Simulation summary

Compound; Symmetry; Functional; Remark; Volume [Å³ per atom]; expt.
LiGaS2; I-42d, No. 122; B3LYP; -; 20.7; LiGaS2 (Pna21): volume 19.90 Å³/atom (diffraction)
CoPt3O6; Cmmm, No. 65; LDA+U; not the ground state; 10.8; -